{"compound": "Nb5TiC6", "space_group": "C2/m, No. 12", "system": "(010) face, film thickness 9.4 Å", "method": "r²SCAN", "computed electronic band gap [eV]": 0.0}
{"compound": "Pb4SSe3", "space_group": "Pmm2", "method": "HSE06", "computed maximum gap around the Fermi energy [eV]": 0.657, "computed HOMO-LUMO energy gap ΔE_HL [eV]": 0.657}
{"compound": "MnAsS4", "system": "Si at the As position (Si_As) in a sheet, 1 of 6 replaced", "method": "HISS", "E_vac − E_F [eV]": 5.8}
{"compound": "UB2O6 (uranyl metaborate)", "space_group": "C2/c, No. 15", "method": "r2SCAN+D3(BJ)", "remark": "doubtful: differences from other cells or methods may come from unequal k-meshes, smearings or other settings", "hole effective mass m_h* harmonically averaged over directions [m_0]": 4.769}
{"compound": "La3Au3Zn8", "space_group": "P-1", "system": "neutral Au interstitial, 28-atom cell, from the pure elements", "method": "vdW-DF-cx", "remark": "doubtful: it includes the strain energy of another functional's geometry", "formation energy [eV]": 0.8}
{"compound": "Mn2Al5Cd7", "space_group": "C2, No. 5", "method": "WC", "density of electronic states g(E) within roughly 0.4 eV on either side of the Fermi level [states/eV per atom]": 0.501, "near-E_F spin polarization [%]": -29.56, "largest on-site spin moment [μB]": 2.735}
{"compound": "LaAuS2", "space_group": "Pc", "system": "neutral S interstitial, 32-atom cell", "method": "r²SCAN", "largest displacement of a host atom [Å]": 0.986}
{"compound": "chalcopyrite AGSe", "system": "Cu at the Ga position (Cu_Ga), 1 of 8 replaced", "method": "r²SCAN", "substitution energy E_sub [eV]": 2.1}
{"compound": "ZrTa2C3", "space_group": "C2/c, No. 15", "system": "(010) face, film thickness 4.8 Å", "method": "GGA-PBEsol", "density of electronic states g(E) within roughly 0.2 eV on either side of the Fermi level [states/eV per atom]": 0.578}
{"compound": "Co2AgSn4", "space_group": "R-3m, No. 166", "method": "PBEsol+DMFT", "largest persistent d-electron local moment in the paramagnet [μB]": 0.142, "maximum equal-time d-shell moment [μB]": 1.347, "quasiparticle mass enhancement 1/Z": 1.268}
{"compound": "Cr5Co", "space_group": "Cmmm, No. 65", "method": "r²SCAN", "remark": "doubtful: it includes the strain energy of another functional's geometry", "heat of formation [eV per atom]": 0.1}
{"compound": "SrPSe3", "space_group": "P2_1/c, No. 14", "system": "(110) face, film thickness 9.2 Å", "method": "vdW-DF3-opt1", "remark": "doubtful: the gap is so narrow that the bands may be crossed or inverted", "computed electronic band gap [eV]": 0.0}
{"compound": "KTaO3", "space_group": "Pm-3m", "system": "Al substituting for Ta, 1 in 8", "method": "r²SCAN", "computed maximum gap around the Fermi energy [eV]": 2.312, "computed HOMO-LUMO energy gap ΔE_HL [eV]": 0.000, "expt.": "undoped KTaO3 (perovskite, Pm-3m): band gap = 3.5 eV"}
{"compound": "Li9NS3", "space_group": "Pm-3m", "method": "HSE06", "computed maximum gap around the Fermi energy [eV]": 3.499, "computed HOMO-LUMO energy gap ΔE_HL [eV]": 3.499}
{"compound": "YAuIn", "space_group": "P-62m", "system": "(10-10) surface, 13.2 Å film", "method": "MVS", "E_vac − E_F [eV]": 3.5}
{"compound": "SnSi7", "space_group": "I-42m", "system": "Ga substituting for Sn, 1 in 4", "method": "SCAN", "remark": "doubtful: it includes the strain energy of another functional's geometry", "substitution energy E_sub [eV]": 0.2}
{"compound": "Hf2ZrSnO8", "space_group": "P-42m, No. 111", "method": "GGA-PBEsol", "B_0 [GPa]": 233}
{"compound": "ZrS3 (zirconium trisulfide)", "space_group": "P2_1/m, No. 11", "system": "Zn at the Zr position (Zn_Zr), 1 of 8 replaced", "method": "DD-RSH-CAM", "computed maximum gap around the Fermi energy [eV]": 1.406, "computed HOMO-LUMO energy gap ΔE_HL [eV]": 1.406, "expt.": "undoped ZrS3 (monoclinic, P21/m): optical gap = 2.17 eV (single crystal, optical transmission)"}
{"compound": "InGaAl2Sb4", "space_group": "Amm2, No. 38", "system": "neutral vacant Sb site (Va_Sb) (site 2 of 6), supercell size: 32 atoms", "method": "r2SCAN+D4", "remark": "doubtful", "total spin moment per cell [μB]": 0.331, "largest on-site spin moment [μB]": 0.046}
{"compound": "TiNb2Pt", "space_group": "P4_2/mmc, No. 131", "system": "W at the Ti position (W_Ti), 1 of 8 replaced", "method": "r²SCAN", "cell parameter a [Å]": 5.126, "c-axis length [Å]": 5.122, "mean dopant-site bond length (CN = 14) [Å]": 2.969, "volume change per atom [%]": -0.149}
{"compound": "Sc2Se", "space_group": "Pnma", "system": "(100) surface, 14.4 Å film", "method": "HSE06", "computed electronic band gap [eV]": 0.0}
{"compound": "In4S3Se3", "space_group": "Pm, No. 6", "method": "sX-LDA", "computed minimum vertical band gap [eV]": 0.976}
{"compound": "HfTaSi", "space_group": "I4/mmm, No. 139", "system": "(001) face, film thickness 14.5 Å", "method": "TASK", "density of electronic states g(E) within roughly 0.2 eV on either side of the Fermi level [states/eV per atom]": 0.413}
{"compound": "La8Ge3Se5", "space_group": "R-3m, No. 166", "system": "neutral vacant Se site (Va_Se) (site 2 of 3), 32-atom supercell, referenced to the pure elements", "method": "HSE06", "remark": "doubtful: it includes the strain energy of another functional's geometry", "formation energy [eV]": 5.2}
{"compound": "V2Ir3Zn", "space_group": "P4/mmm", "method": "HSE06", "density of electronic states g(E) within roughly 0.4 eV on either side of the Fermi level [states/eV per atom]": 0.627}
{"compound": "Ca2GaAl2", "space_group": "C2/m, No. 12", "system": "neutral Ga on the Al site (Ga_Al) (9-fold site), supercell size: 30 atoms", "method": "GGA-PBEsol", "density of electronic states g(E) within roughly 0.4 eV on either side of the Fermi level [states/eV per atom]": 0.475}
{"compound": "TaFe4Al3", "space_group": "P4/mmm, No. 123", "system": "(110) face, film thickness 4.1 Å", "method": "PBEsol+DMFT", "largest persistent d-electron local moment in the paramagnet [μB]": 1.964, "maximum equal-time d-shell moment [μB]": 2.411}
{"compound": "Ta2W2Mo3P7", "space_group": "P3m1, No. 156", "method": "r²SCAN", "cell parameter a [Å]": 3.255, "c-axis length [Å]": 22.58}
{"compound": "Hf2NiSi3", "space_group": "Fmmm, No. 69", "method": "HSE06", "density of electronic states g(E) within roughly 0.4 eV on either side of the Fermi level [states/eV per atom]": 0.190}
{"compound": "double perovskite Ba2NiMoO6", "space_group": "Fm-3m", "method": "r2SCAN+rVV10", "arithmetic mean of the Voigt and Reuss shear moduli [GPa]": 80.14, "VRH-averaged elastic modulus E [GPa]": 204.3, "second-order elastic constant C11 [GPa]": 234.0, "second-order elastic constant C12 [GPa]": 109.5, "second-order elastic constant C44 [GPa]": 94.88, "largest on-site spin moment [μB]": 1.684, "expt.": "ordered moment = 2.04 μB (for Ni, neutron powder diffraction)"}
{"compound": "rocksalt quicklime", "space_group": "Fm-3m, No. 225", "system": "Br at the O position (Br_O), 1 of 16 replaced", "method": "HSE06", "remark": "doubtful: it includes the strain energy of another functional's geometry", "substitution energy E_sub [eV]": 6.3}
{"compound": "Ca2Pd6Si", "space_group": "R-3m", "system": "Pb substituting for Si, 1 in 4", "method": "HSE12", "density of electronic states g(E) within roughly 0.4 eV on either side of the Fermi level [states/eV per atom]": 0.183}